{"compound": "hexagonal GaTe", "space_group": "P63/mmc", "system": "at 2 GPa", "method": "DFT (LDA)", "volume [Å³/atom]": 27.7, "observed": "GaTe (C2/m) at ambient pressure: volume = 29.94 Å³/atom (diffraction)"}
{"compound": "monoclinic fergusonite LuNbO₄", "method": "PET-OMat-S (machine-learned potential)", "volume [Å³/atom]": 12.1}
{"compound": "MoSe₂", "space_group": "#187", "method": "GFN1-xTB (tight binding)", "remark": "doubtful: it relaxed to a cell whose proportions differ from the given one's by over 8%", "volume [Å³/atom]": 20.8}
{"compound": "La₃Zn₄Si₂", "space_group": "#189", "method": "DFT-PBEsol", "volume [Å³/atom]": 21.1}